Calculated properties

strontium magnesium platinum phosphide (Sr7Mg16PtP16) (Cm, no. 8) was studied in r²SCANh, where its magnetic moment per atom equals 0.0 μB per atom.
Magnesium at an interstitial site in ordered Hf0.5Zr0.5O2 (P-4m2, no. 115) was studied in the study of a defect (r²SCAN, against HSE06's band edges), where its mid-gap defect formation energy in the most favourable chemical-potential limit equals 0.16 eV and its formation energy of the interstitial with the Fermi level at midgap, referenced to the pure element equals -0.37 eV.
AsCaNaO4 (Pnma, no. 62) was studied in r²SCAN, where its incompressibility equals 69 GPa.
Within r²SCAN, NdMnO4 (I41/amd) is found to have a shear modulus μ of 40 GPa and an E-modulus of 110 GPa.
Within the study of doping limits (r²SCAN+rVV10, against HSE06's band edges), ordered Ga0.75Al0.25Sb (P-43m, no. 215) is found to have an n-type dopability limit below the conduction-band minimum (CBM) of -0.08 eV, a Fermi-level limit for hole doping, measured upward from the top of the valence band of -0.74 eV and a min(n-type doping limit below CBM, p-type doping limit above VBM) of -0.74 eV.
Within HSE, Ni16ZrTi7O32 (P-43m) is found to have a crystal density of 5.33 g/cm³ and a formation energy with respect to competing phases of 14 meV atom⁻¹.
Within r²SCAN, against HSE06's band edges, rhodium at an interstitial site in hexagonal Al4C4Si is found to have a donor ionisation energy (E_C − E_D) of 1.13 eV, an acceptor ionization energy of 1.07 eV and a deepest defect level measured from the nearest band edge of 0.87 eV.
Within r²SCAN, the (112) surface of TaW2B4 (Immm) is found to have an electron work function of 4.6 eV.
Within HSE, BaLa7Mg5Nb3O24 (P1, no. 1) is found to have an ε_s of 37.
Within a search for surface states (r²SCAN), ordered Mg0.5Zn0.5O (Pna2_1, no. 33) (remark: may differ on a face or cut of like energy) is found to have a calculated total in-gap energy width of surface states of 0.43 eV, a calculated extent of occupied surface states into the band gap of 0.43 eV and a calculated extent of unoccupied surface states into the band gap of 0.00 eV.
CdP2Si (P-4m2, no. 115) was studied in r²SCAN, where its V/N equals 21 Å³ per atom.
Within r²SCAN, Ge2O7Sr3 (I4/mmm, no. 139) is found to have a crystal density of 5.93 g/cm³, a formation energy with respect to competing phases of 76 meV atom⁻¹ and a cohesive energy of 5.33 eV atom⁻¹.
β′-Mg9Si5 was studied in r²SCAN+rVV10, where its ΔH_f equals -0.1 eV atom⁻¹.
BBi17O36Sc6 (P1, no. 1) was studied in r²SCANh, where its calculated bandgap energy equals 3.5 eV.
Within HSE, ordered MgSe0.8S0.2 (R-3m, no. 166) is found to have a calculated bandgap energy of 2.7 eV.
Within r²SCAN, gadolinium ruthenium silicide (GdRu2Si2) (I4/mmm, no. 139) is found to have a shear modulus μ of 87 GPa and an E-modulus of 220 GPa.
Within r²SCAN+rVV10, thallium zinc fluoride (Tl2ZnF4) (I4/mmm, no. 139) is found to have a magnetic moment per atom of 0.0 μB per atom.
magnesium rhodium silicide (Mg2RhSi2) (C2/m, no. 12) was studied in r²SCAN, where its shear modulus μ equals 47 GPa and its E-modulus equals 123 GPa.
Within r²SCAN, a Ga24O48Si5Zr(101) slab (P2/m, no. 10) is found to have an ionization energy of 7.7 eV.
intermetallic ScMnRh2 (P4/mmm, no. 123) was studied in r²SCAN, where its equilibrium crystal shape (ECS) elongation equals 1, its equilibrium morphology flatness equals 1.04, its Wulff-shape surface energy Σγ_hkl A_hkl/ΣA_hkl equals 2.034 J/m², its formation energy of a 5 nm nanoparticle equals -0.556 eV atom⁻¹ and its ECS sphericity equals 0.96.
Within r²SCAN, the (100) surface of Zr2TcTl (Fm-3m) is found to have a surface energy of 1.1 J/m².
Within r²SCAN+rVV10, 2H-AgGaO2 (P63/mmc) is found to have an incompressibility of 166 GPa. Experiment gives AgGaO2 (delafossite, R-3m) a bulk modulus of 172 GPa (powder, high-pressure X-ray diffraction).
Within r²SCAN+rVV10, VRe2O9 (Cmc21) is found to have a crystal density of 5.29 g/cm³, a formation energy with respect to competing phases of 15 meV atom⁻¹ and a cohesive energy of 5.81 eV atom⁻¹.
aluminum vanadium oxide (AlVO4) (Cmcm, no. 63) was studied in HSE, where its ΔH_f equals -2.7 eV atom⁻¹.
BaGeLi2S4 (I-42m, no. 121) was studied in G0W0 with spin-orbit coupling, where its calculated bandgap energy equals 4.1 eV. As measured, it has a band gap of 3.66 eV (tetragonal).
Within the study of adsorption in HSE06+D4 (starting from r²SCAN+rVV10's structures), the (101) facet of silver mercury tin telluride (Ag2HgSnTe4) (I-4, no. 82) (remark: on one of two sides that nearly tie) is found to have a ΔE_S* (HSE06+D4) of 0.69 eV.
an intermetallic Y2Pd3Ga4(110) slab (Pbcn, no. 60) (slab: large) was studied in BEEF-vdW, on RPBE's structures, where its O adsorption energy (BEEF-vdW) equals -2.44 eV, its ΔE_CO* (BEEF-vdW) equals -1.63 eV and its BEEF-vdW adsorption energy difference E_ads(O) − E_ads(CO) equals -0.80 eV.
VPt3 (Pm-3m) was studied in r²SCAN, where its maximum atomic magnetic moment μ_max equals 1.69 μ_B, its magnetization equals 0.27 T, its abs((N_↑ − N_↓)/(N_↑ + N_↓)) at E_F equals 62 % and its lowest energy among non-FM spin configurations, referenced to FM equals 41 meV per magnetic atom. Measurements on VPt3 (Pm-3m) find a saturation moment per atom of 0.0253 μB (Cu3Au type, atomically ordered). Measurements on VPt3 (phase not stated) find an ordered moment of 1 μB (for V, 1.7 K, atomically ordered).
Within the study of a defect (r²SCAN, against HSE06's band edges), silver at an interstitial site in protoenstatite (MgO3Si) is found to have a mid-gap defect formation energy in the most favourable chemical-potential limit of 3.76 eV and a formation energy of the interstitial with the Fermi level at midgap, referenced to the pure element of 3.76 eV.
Y3GaC3 (Pmma) was studied in r²SCAN+rVV10, where its calculated bandgap energy equals 0.0 eV.
The neutral oxygen vacancy in scandium iridium oxide (Sc2IrO6) (P4_2/mnm, no. 136) was studied in r²SCAN, where its ΔM_tot per vacancy equals 0.75 μ_B.
intermetallic La3Zn3Ga2 (Cmcm, no. 63) was studied in a learned potential, on slabs that it relaxed and DFT didn't, where its Wulff-averaged surface energy from slabs optimized by a machine learning interatomic potential without DFT relaxation equals 1.12 J/m², its Wulff area fraction of the main facet family from slabs relaxed with a machine-learning potential but not with DFT equals 27 %, its flatness of the Wulff construction from slabs optimized with a machine-learned interatomic potential and not with DFT equals 1.103, its elongation of the Wulff construction from slabs optimized with a machine learning interatomic potential but not with DFT equals 1.08 and its equilibrium morphology sphericity (slabs optimised by ML potential, not by DFT) equals 0.95.